Computed values

SrZn2As2 in P-3m1 / DFT (r2SCAN) / magnetic moment 0.00 μ_B/atom
K22O21Si10 in P1 / an independent-particle absorption spectrum (r²SCAN, shifted to HSE06's gap) / birefringence at a wavelength of 589 nm 0.153 / optical constant n at 589 nm 2.01 / calculated absorption onset relative to the band gap 0.01 eV
Cl6TiTl2 in Fm-3m / r²SCAN+rVV10 / magnetic moment 0.00 μ_B/atom
CaNiOsSi2 in I-4m2 / r²SCAN+rVV10 / mass density 7.22 g/cm^3 / signed distance to the hull of all other phases (positive above) -29 meV/atom / cohesion energy 5.71 eV/atom / density of states at the Fermi energy 0.30 per eV per atom
Cs2H6NaY in Fm-3m / r²SCAN+rVV10 / mean refractive index change per unit pressure 28.37 10⁻³ per GPa / largest stress-optical coefficient 10.2 per TPa / maximum M2 (longitudinal acoustic mode) 14.64 10⁻¹⁵ s³/kg / maximum Brillouin figure of merit n⁷p²/(ρv) 267.9 10⁻⁹ m² s/kg
DyNaO6Ti2 in R3 / PBEsol, for one domain at 0 K / abs(d33) 22.4 pC/N
Ti2MoSn in Fm-3m / DFT (r2SCAN) / atomic volume 17.1 Å³ per atom
FOTh in F-43m / r²SCAN+rVV10 / mass density 9.72 g/cm^3 / cohesion energy 7.04 eV/atom / density of states at the Fermi energy 0.639 per eV per atom
Br2OPb2 in Ibam / r²SCAN+rVV10 / frequency of the highest optical mode at q = 0 neglecting LO–TO splitting 422 cm-1 / frequency of the most intense Raman mode in the 120–400 cm⁻¹ range 132 cm-1 / Raman scattering efficiency of the strongest peak in the 120–400 cm⁻¹ range 280.2 10⁻⁹ per cm and steradian / combined scattering efficiency of all Raman peaks from 120 to 400 cm⁻¹ (longitudinal optical phonons omitted) 364.0 10⁻⁹ per cm and steradian / Raman area ratio A_peak/A_total (strongest peak within 120–400 cm⁻¹ over full spectrum) 6 %
Cl4Na2Sn in Cmmm / at 0 K, the Pockels tensor / maximum rij^S 0.00 pm/V / constant-strain n³r normalised by the permittivity along the field for the most favourable direction 0.00 pm/V / maximum n³r (clamped) 0.00 pm/V
GeNbS4 in Amm2 / DFT (r2SCAN) / atomic volume 23.5 Å³ per atom
Br4F3GaGe2 in P-6m2 / rev-vdW-DF2 / magnetic moment 0.00 μ_B/atom
Ni2PbSc in Fm-3m / DFT (r2SCAN) / mass density 9.79 g/cm^3 / signed distance to the hull of all other phases (positive above) 76 meV/atom / cohesion energy 4.33 eV/atom / density of states at the Fermi energy 0.55 per eV per atom
BaBr2Cl4 in P2/m / DFT (r2SCAN) / mass density 3.13 g/cm^3 / cohesion energy 2.68 eV/atom
CaMoO6Te in P-421m / r²SCAN+rVV10 / mass density 4.71 g/cm^3 / signed distance to the hull of all other phases (positive above) 62 meV/atom / cohesion energy 5.27 eV/atom
Hg3O10SeTe2 in P21 / G0W0@r²SCAN (with r²SCAN's spin-orbit coupling added) / calculated G0W0+SOC direct band gap 3.94 eV / calculated difference between the direct and fundamental band gaps (G0W0+SOC) 0.04 eV
CsF3Pb in P4mm / r²SCAN+rVV10 / atomic volume 21.9 Å³ per atom [measured: CsF3Pb (Pm-3m): volume 22.12 Å³/atom (diffraction)]
Lu3Si5H in P-62m / DFT (r2SCAN) / electrical resistivity due to phonon scattering at 300 K in the direction of highest conductivity, calculated with r²SCAN 26.44 μΩ-cm / ratio of the largest to the smallest principal resistivity calculated with r2SCAN 1.49 / ρph(77 K) from Ziman's formula with r2SCAN 3.81 μΩ-cm / temperature coefficient of the phonon-limited resistivity at 300 K 0.39 % per K / τ_Drude (300 K, r2SCAN) 19.7 fs / r2SCAN plasma frequency 2.90 eV
cubic BiF3 / G0W0 with spin-orbit coupling / calculated Eg 5.61 eV
BeCuIrPt in P4/nmm / DFT-PBEsol / magnetic moment 0.00 μ_B/atom
Ac2InLa4Tl in I4/mmm / r²SCAN+rVV10 / heat of formation -0.31 eV/atom
CsF3I2 in Cmcm / r²SCAN+rVV10 / magnetic moment 0.00 μ_B/atom
2H-S2Ta / r²SCAN+rVV10 / transparency bandwidth above the lowest plasmon energy 0.68 eV / hyperbolic bandwidth 0.41 eV / C* (CIE L*C*h) 4 / L* value 59 / red–green coordinate a* -2 / b* value -3
Pd2SbTe in P-6m2 / PBEsol, quasi-harmonic to first order / average linear thermal expansion coefficient at 300 K (PBEsol) 12.1 ppm/°C / PBEsol mean coefficient of linear thermal expansion (CLTE) between 300 and 1000 K 12.4 ppm/°C / PBEsol Grüneisen parameter γ at 300 K 2.14 / αV BT (300 K, PBEsol) 4.23 MPa/K
AcGaO3 in Pm-3m, carriers: electrons / a calculation of masses (PBEsol's bands fitted to HSE06's, without spin-orbit coupling) / minimum vertical separation between the two lowest conduction bands near the CBM (HSE06) 0.40 eV
Al3BNa4S8 in C2 / r²SCAN+rVV10 / magnetic moment 0.00 μ_B/atom
InRh2Sc in Fm-3m / DFT (r2SCAN) / magnetic moment 0.00 μ_B/atom
TlVO2F2 in P21 / hybrid DFT (HSE06) / calculated Eg 2.61 eV
InGa3Se6 in P1 / evGW0 / calculated Eg 2.39 eV
H4NiTi2 in I4/mmm / DFT-PBE / magnetic moment 0.00 μ_B/atom
La2AlCl in R-3m / r²SCAN+rVV10 / atomic volume 28.9 Å³ per atom
RhSrTl3 in Pm-3m / DFT (r2SCAN) / atomic volume 29.0 Å³ per atom